PBE gives CdMnSeTe [I-4m2] (remark: not the ground state) a ΔEf of -0.38 eV atom⁻¹.
PBE gives AlB₂Ga₂Ni₄ [P4/mmm, #123] a volume of 10.8 A^3/atom.
PBE predicts that MnNbP [Pnma, #62] (uniaxial [010] strain of -3%) has a largest Mn–ligand distance in the first coordination shell of 2.965 Å and an avg. transverse strain εT of 1.409 %.
PBEsol predicts that CdHgSe₄Zn₂ [P3m1, #156] (P3m1 atomic arrangement with 40% mixed pairs) has a volume of 25.4 A^3/atom.
PBE predicts that NaMgBO3 [C2/c] (+0.5% uniaxial strain along [100]) has a volume of 10.3 A^3/atom. Measurements on unstrained NaMgBO3 (C2/c) find a volume of 10.02 Å³/atom (295 K, diffraction).
PBEsol gives CSi [P3m1, #156] a ΔEf of -0.25 eV atom⁻¹. As measured, CSi (β, cubic, F-43m) has a formation enthalpy of -65.3 kJ/mol (298 K).
r²SCAN predicts that CN₃Ta₄ [Pm3̄m, #221] has a ΔEf of -0.92 eV atom⁻¹.
r²SCAN gives Cd3ZnHgSeTe4 [C222] a hole conductivity effective mass (directional harmonic mean) of 0.166 mₑ.
rev-vdW-DF2 predicts that Al2Pb [I4/mmm] (remark: doubtful: it relaxed to a cell whose proportions differ from the given one's by over 8%) has a bulk modulus B of 43 GPa.
r²SCAN gives BiMg [P6̄m2, #187] (+1% (0001) biaxial strain) (remark: doubtful: it relaxed to a cell whose proportions differ from the given one's by over 8%; without LO-TO splitting) a highest Γ-point phonon frequency of 189 cm⁻¹.
PBE predicts that Al₂BiLuO₆ [P4/mmm, #123] (remark: doubtful: it includes the strain energy of another functional's geometry) has a ΔEf of -2.47 eV atom⁻¹.
LDA (VWN) gives BiSbSe₂Te [R3m, #160] (remark: doubtful: the gap is so narrow that the bands may be inverted) an average electron effective mass of 0.11 mₑ.
PBE predicts that AgGaY₂ [P4/mmm, #123] (at 1.5 gigapascals) has a mean density of states in a window of roughly ±0.2 eV centred on EF of 0.673 states/eV per atom and an average Fermi velocity of 3.423 10⁵ m/s.
MS2 gives a 2D form of GeI₂LaLu (remark: doubtful) an electron affinity χ of 4.31 eV.
HSE06@PBE gives ZnSe [P63mc] a calculated electronic band gap of 2.13 eV. In experiments on ZnSe (zincblende, F-43m), the band gap is 2.67 eV.
AM05 gives baddeleyite (O₂Zr) ((001)-plane biaxial strain: +2.25%, cell clamped out of plane) an average electron effective mass of 1.77 mₑ.
r2SCAN+rVV10 predicts that AlN₃Sc₂ [Immm, #71] (+3% (001) biaxial strain) has a volume of 10.9 A^3/atom.
r²SCAN gives CoPtNi2Si4 [Pm] (+1% biaxial strain in the (001) plane) a mean density of states in a window of roughly ±0.2 eV centred on EF of 0.277 states/eV per atom, an elastic strain energy of 2.619 meV per atom and a ⟨σ∥⟩ (tension positive) of 3.287 GPa.
r²SCAN gives stannite Cu2HgSiTe4 [I-42m] a volume of 28.0 A^3/atom.
rev-vdW-DF2 gives orthorhombic GeS [Pnma, #62] a unit-cell parameter a of 10.60 Å, a b-axis length of 3.687 Å, a c of 4.280 Å, a crystal density of 4.157 g/cm^3, an average nearest-neighbor distance ⟨dNN⟩ of 2.458 Å and a distance from sulfur to the closest atom in its first coordination shell of 2.458 Å. Experiment gives it a = 10.494, b = 3.642, c = 4.305 Å (orthorhombic layered, single crystal, 300 K, single-crystal XRD, on the paper's own axes) and a density of 4.24 g/cm³ (orthorhombic, single crystal, calculated from X-ray cell).
PBE gives B2 AlPd [Pm-3m] (+1.6% uniaxial strain along [110], other dimensions held) (remark: without LO-TO splitting) a highest Γ-point phonon frequency of 226 cm⁻¹.
PBE+D3(BJ) predicts that NbMoS4 [P-6m2] (-1.5% uniaxial strain along [11-20]) has a mean density of states in a window of roughly ±0.2 eV centred on EF of 0.424 states/eV per atom, an elastic strain energy of 2.514 meV per atom and a σ_uniaxial (tensile > 0) of -2.901 GPa.
PBEsol predicts that TiRuO3 [R3c] (at 5 GPa) has a calculated electronic band gap of 0.31 eV.
PBE gives Ga2B3P5 [Imm2] (+2.4% uniaxial strain along [001]) a calculated lowest direct band-gap energy E_dir of 0.811 eV.